With DFT-r2SCAN, we obtain for WTaNbAl9 [Fmm2] an electron-phonon resistivity at 300 K of 50.3 μΩ-cm.

With SCAN, we obtain for ScGaN2 [R-3m] (remark: doubtful: it includes the strain energy of another functional's geometry) a formation energy of -1.16 eV/atom.

With DFT-PBEsol, we obtain for Sr5S4Te [I4/m] a mean high-frequency relative permittivity of 5.163, a directionally averaged long-wavelength refractive index of 2.272 and a ne − no of 0.000.

With HSE06+D3, we obtain for monoclinic InSe [C2/m] ((100) in-plane biaxial strain of +1.5%) a volume per atom of 29.0 Å³/atom.

Calculations on orthorhombic Ti2O [Cmcm] with MACE-MPA-0 (machine-learned potential) yield a volume per atom of 11.9 Å³/atom.

With DFT-PBEsol, we obtain for tetragonal ZnSe [I4/m] a volume per atom of 26.6 Å³/atom. Experimentally, ZnSe (F-43m) has a volume of 22.76 Å³/atom (diffraction).

With PET-MAD-S 1.6 (machine-learned potential), we obtain for monoclinic In2Pb [C2/m] a lowest zone-centre optic mode frequency (negative when imaginary) of 23.16 cm^-1.

Calculations on hexagonal Ti6AgGe [P-6m2] with DFT-HSE06 (remark: doubtful: it includes the strain energy of another functional's geometry) yield a formation energy of -0.14 eV/atom.

Calculations on tetragonal SrPbBr2Cl2 [P-4m2] with PET-OMAD-S (machine-learned potential) yield a formation energy of -1.74 eV/atom.

Calculations on cubic MgCd3Te4 [P-43m] with DFT-r2SCAN yield a ρ_calc of 5.190 g/cm³, a mean nearest-neighbour distance of 2.814 Å, a lattice parameter a of 6.534 Å and a mean bond length between the Te site and its 4 nearest neighbours of 2.829 Å.

With DFT-PBEsol, we obtain for Mg4CuGa [I422] a lowest zone-centre optic mode frequency (negative when imaginary) of 119.8 cm^-1, a ρab (phonon-limited, 300 K) of 9.044 μΩ-cm, a c-axis resistivity due to electron-phonon scattering at room temperature of 8.867 μΩ-cm, an electron-phonon coupling constant λ of 0.353 and a conduction-electron mean free path at room temperature of 12.87 nm.

Calculations on orthorhombic TiS2 [Pca21] with DFT-r2SCAN yield a volume per atom of 17.4 Å³/atom. In the lab, TiS2 (C2/m) shows a volume of 39.12 Å³/atom (diffraction).

With PBEsol+SOC, we obtain for CaLaIn4 [Imm2] a density of states within about 0.2 eV of the Fermi energy of 0.566 states/eV per atom.

With DFT-PBEsol, we obtain for TaIr [P4/mmm] (+0.5% uniaxial strain along [100]) a lowest zone-centre optic mode frequency (negative when imaginary) of 125.3 cm^-1.

Calculations on monoclinic Ag2ZnGeS3Se [Cm] with DFT-HSE06 yield a ρ_calc of 4.870 g/cm³, a mean nearest-neighbour distance of 2.349 Å, a lattice parameter a of 7.746 Å, a b of 7.621 Å, a c-axis length of 7.225 Å and a lattice angle β of the conventional cell of 122.3 degrees.

With DFT-PBEsol, we obtain for CoSb2-type IrN2 (-0.75% uniaxial deformation along [100]) a volume per atom of 9.0 Å³/atom.